Computed values

Experimentally, Pd3P2S8 (P-3m1) has a volume of 22.54 Å³/atom (diffraction). We ran revPBE+D3 on palladium thiophosphate (Pd3P2S8) (P-3m1) and found that its cell volume per atom is 21 Å3/atom.
In experiments on MnS2 (Pa-3), the volume is 18.76 Å³/atom (diffraction). When hauerite (manganese disulfide) (Pa-3) is calculated with r2SCAN, at 300 K with vibrations, the cell volume per atom is 19 Å3/atom.
As measured, Sr2(VO)3(SeO3)5 (Pnma) has a volume of 14.57 Å³/atom (293 K, diffraction). When Sr2(VO)3(SeO3)5 (Pnma) is calculated with LAK, the cell volume per atom is 15 Å3/atom.
Experimentally, Ba6SbB3S12 (P21/c) has a volume of 25.59 Å³/atom (293 K, diffraction). We ran DFT (r2SCAN) on Ba6SbB3S12 (P2_1/c) and found that its cell volume per atom is 26 Å3/atom.
When Mo2N (I41/amd) is measured, the volume is 11.76 Å³/atom (diffraction). We ran optB88-vdW on dimolybdenum nitride (Mo2N) (I4_1/amd) and found that its cell volume per atom is 12 Å3/atom.
When YSb (Fm-3m) is measured, the volume is 29.28 Å³/atom (diffraction). We ran vdW-DF3-opt2 on rock-salt yttrium antimonide (Fm-3m) and found that its cell volume per atom is 29 Å3/atom.
As measured, CeSn3 (Pm-3m) has a volume of 26.14 Å³/atom (diffraction). We ran HSEsol on CeSn3 (Pm-3m) and found that its cell volume per atom is 26 Å3/atom.
We ran hybrid DFT (HSE06) on L21 Pd2ZrSn and found that its cell volume per atom is 18 Å3/atom.
As measured, Yb (P63/mmc) has a volume of 41.63 Å³/atom (diffraction). We ran r2SCANh on ytterbium (Yb) (Fm-3m) and found that its cell volume per atom is 38 Å3/atom.
As measured, HgIn2Te4 (I-4) has a volume of 33.81 Å³/atom (diffraction). When defect stannite HgIn2Te4 is calculated with hybrid DFT (HSE06), the cell volume per atom is 36 Å3/atom.
When schreibersite (triiron phosphide) is calculated with DFT-PBE, the cell volume per atom is 11 Å3/atom.
When Pb2Nb2O3(SeO3)4 (C2/c) is measured, the volume is 15.45 Å³/atom (293 K, diffraction). When Pb2Nb2O3(SeO3)4 (C2/c) is calculated with vdW-DF-cx, the cell volume per atom is 16 Å3/atom.
As measured, TbB2 (P6/mmm) has a volume of 12.20 Å³/atom (diffraction). When AlB2-type terbium diboride is calculated with r2SCAN+rVV10, the cell volume per atom is 12 Å3/atom.
Experimentally, ScPO4 (I41/amd) has a volume of 10.50 Å³/atom (diffraction). When zircon-type scandium phosphate is calculated with LAK, the cell volume per atom is 11 Å3/atom.
When CdI2-type vanadium(II) chloride (P-3m1) is calculated with r2SCAN+U+rVV10, the cell volume per atom is 22 Å3/atom.
We ran MS2 on YNiAl (P-62m) and found that its cell volume per atom is 18 Å3/atom.
Experiment gives TaC (Fm-3m) a volume of 11.04 Å³/atom (diffraction). We ran MS2 on rock-salt TaC (Fm-3m) and found that its cell volume per atom is 11 Å3/atom.
As measured, CsPbI3 (Pnma) has a volume of 47.46 Å³/atom (295 K, diffraction). When delta-cesium lead iodide is calculated with HSE06+D3, the cell volume per atom is 43 Å3/atom.
As measured, Sr2CuO2Br2 (I4/mmm) has a volume of 19.50 Å³/atom (diffraction). When Sr2CuO2Br2 (I4/mmm) is calculated with revPBE+D3, the cell volume per atom is 19 Å3/atom.
Experimentally, MgMoO4 (C2/m) has a volume of 13.23 Å³/atom (293 K, diffraction). We ran PBE+D3 on β-magnesium molybdate (remark: D3 may have made this false) and found that its cell volume per atom is 14 Å3/atom.
In the lab, CsO2 (I4/mmm) shows a volume of 24.55 Å³/atom (diffraction). We ran vdW-DF2 on tetragonal cesium superoxide and found that its cell volume per atom is 25 Å3/atom.
Measurements on V5Ge3 (P63/mcm) find a volume of 14.23 Å³/atom (diffraction). We ran r2SCAN+rVV10 on V5Ge3 (I4/mcm) and found that its cell volume per atom is 14 Å3/atom.
Experimentally, Cs2HgSe2 (Pbam) has a volume of 39.83 Å³/atom (100 K, diffraction). We ran DFT-PBE on Cs2HgSe2 (Pbam) and found that its cell volume per atom is 44 Å3/atom.
As measured, MoBr3 (Pmmn) has a volume of 28.53 Å³/atom (diffraction). When molybdenum tribromide (MoBr3) (Pmmn) is calculated with rVV10, the cell volume per atom is 29 Å3/atom.